Simulation summary

formula	symmetry	case	functional	remark	result	measured
rock-salt YS	Fm-3m	-	r2SCAN	-	density of states within about 0.2 eV of the Fermi level 0.440 states/eV per atom; mean Fermi velocity 9.024 10⁵ m/s; Drude plasma energy (mean over directions) 6.881 eV; resistivity times mean free path, ρλ (mean over directions) 10.04 10⁻¹⁶ Ω m²	-
Cs2PbCl6	Fm-3m	-1.2% biaxial strain in the (001) plane	HSE06	-	calculated band gap 2.46 eV	-
TaAl5	#182	-	EAM (force field)	-	volume 16.8 Å³ per atom	-
MoSiAs	#129	-	PET-OMAD-S (machine-learned potential)	-	bulk modulus 161 GPa	-
HfTa2C3	#164	-	r2SCAN	-	energy of formation -0.91 eV per atom	-
delta′-NbN	P63/mmc	-	PBEsol	-	elastic constant C13 181.8 GPa; elastic constant C33 662.5 GPa; elastic constant C44 213.6 GPa; Poisson's ratio (Hill average) 0.244; longitudinal speed of sound in a polycrystal 8.566 km/s; transverse speed of sound in a polycrystal 4.984 km/s	NbN (hexagonal epsilon-NbN, P63/mmc): Poisson's ratio 0.272 (ceramic, 300 K, ultrasonic interferometry), longitudinal speed of sound 8.77 km/s (ceramic, 300 K, ultrasonic interferometry), transverse speed of sound 4.91 km/s (ceramic, 300 K, ultrasonic interferometry)
W2Ta	#139	-	r2SCAN	-	resistivity times mean free path, ρλ (in the basal plane) 9.594 10⁻¹⁶ Ω m²; resistivity times mean free path, ρλ (along c) 11.60 10⁻¹⁶ Ω m²	-
ZnO	-	uniaxial strain ∥ [0001]: +2.25%	MACE-MPA-0 (machine-learned potential)	without LO-TO splitting	top optical phonon 499 cm⁻¹	ZnO (P63mc): highest zone-centre phonon 552 cm⁻¹ (the silent B1 mode, at 10 K, by inelastic neutron scattering, on a single crystal)
Ga2AlAs3	#119	uniaxial strain ∥ [100]: +1.5%	GFN1-xTB (tight binding)	-	volume 23.4 Å³ per atom	-
HfTaCu2	#187	at the lattice parameters of TiTaCu2	PBEsol	-	resistivity times mean free path, ρλ (in the basal plane) 11.54 10⁻¹⁶ Ω m²; resistivity times mean free path, ρλ (along c) 11.50 10⁻¹⁶ Ω m²	-
cubic TaC	-	-	TPSS	doubtful	density of states within about 0.4 eV of the Fermi level 0.308 states/eV per atom	-
CdTe	-	+1% biaxial strain in (001), no Poisson relaxation	PBEsol	-	mean distance to the nearest neighbour 2.834 Å; shortest distance from Cd to its first shell of neighbours 2.834 Å; longest distance from Cd to its first shell of neighbours 2.834 Å	-
antiperovskite MgCNi3	-	-	r2SCAN	-	density of states within about 0.2 eV of the Fermi level 0.842 states/eV per atom	-
LaAg	#221	at the lattice parameters of ScAg	PET-MAD-S 1.6 (machine-learned potential)	without LO-TO splitting	top optical phonon 169 cm⁻¹	-
KO3Br	#160	under biaxial strain of +2.4% in the (0001) plane	PBEsol	without LO-TO splitting	top optical phonon 769 cm⁻¹	-
Ag2Sn	#166	-	r2SCAN	-	resistivity times mean free path, ρλ (along c) 13.25 10⁻¹⁶ Ω m²	-
L12 LuAl3	-	-	PET-OMat-S (machine-learned potential)	without LO-TO splitting	top optical phonon 272 cm⁻¹	-
D022 TaAl3	-	-	r2SCAN	-	density of states within about 0.2 eV of the Fermi level 0.134 states/eV per atom; Drude plasma energy (mean over directions) 1.949 eV; Drude plasma energy (in the basal plane) 1.930 eV; Drude plasma energy (along c) 1.986 eV; resistivity times mean free path, ρλ (mean over directions) 52.03 10⁻¹⁶ Ω m²; resistivity times mean free path, ρλ (in the basal plane) 58.85 10⁻¹⁶ Ω m²	-
merenskyite (PdTe2)	-	under an applied pressure of 1 GPa	PBEsol	-	volume 23.6 Å³ per atom	PdTe2 (P-3m1) at ambient pressure: volume 23.90 Å³/atom (113 K, diffraction)
ZrNbC	#160	-	r2SCAN	-	energy of formation -0.63 eV per atom	-
γ2′-AuCd	-	-	r2SCAN	-	density of states within about 0.4 eV of the Fermi level 0.263 states/eV per atom	-
fluorite-type SrCl2	Fm-3m	+3% biaxial strain in the (001) plane	PBE+D3(BJ)	without LO-TO splitting	top optical phonon 188 cm⁻¹	-
berndtite (SnS2)	#164	+1% biaxial strain in (0001), no Poisson relaxation	r²SCAN0	-	calculated band gap 2.87 eV	unstrained SnS2 (berndtite, P-3m1): band gap 2.1 eV
AlGaN2	#166	-	PBEsol	-	shear modulus (Hill average) 179.9 GPa; Young's modulus (Hill average) 435.0 GPa; elastic constant C11 547.3 GPa; elastic constant C12 121.8 GPa; elastic constant C13 77.52 GPa	-
Be2AlRh3	P-3m1	-	PBEsol	-	calculated band gap 0.00 eV	-
Mg3ScB8	#191	-	PBEsol	-	bulk modulus 165 GPa	-
YScInN3	I4mm	-	r2SCAN	-	calculated smallest direct gap 1.088 eV	-
MoP	P-6m2	-0.5% uniaxial strain along [11-20]	PBEsol	-	lattice constant a 3.207 Å; lattice constant c 3.175 Å; density 7.477 g/cm³; mean distance to the nearest neighbour 2.436 Å; shortest distance from Mo to its first shell of neighbours 2.436 Å; longest distance from Mo to its first shell of neighbours 2.438 Å	unstrained MoP (P-6m2): density 7.34 g/cm³; unstrained MoP (WC type, P-6m2): a = 3.23, c = 3.2 Å
antifluorite Li2Se	-	uniaxially strained by +1.6% along [001], zero transverse strain	PBEsol	-	mean distance to the nearest neighbour 2.589 Å; shortest distance from Se to its first shell of neighbours 2.589 Å; longest distance from Se to its first shell of neighbours 2.589 Å	-
fluorite-type PtAl2	#225	under biaxial strain of +1.6% in the (110) plane	PBEsol	-	density 7.975 g/cm³; mean distance to the nearest neighbour 2.554 Å; shortest distance from Pt to its first shell of neighbours 2.554 Å; longest distance from Pt to its first shell of neighbours 2.574 Å; strain normal to the (110) plane -2.001 %	unstrained PtAl2 (Fm-3m): density 7.963 g/cm³ (X-ray)
ZnAl2Te4	#82	-	HSE06@PBE	-	calculated band gap 2.23 eV	-
Ta	Im-3m	+0.5% biaxial strain in the (001) plane	r2SCAN	-	resistivity at 300 K 14.6 μΩ cm	unstrained Ta (Im-3m): resistivity 13.4 μΩ cm (293 K)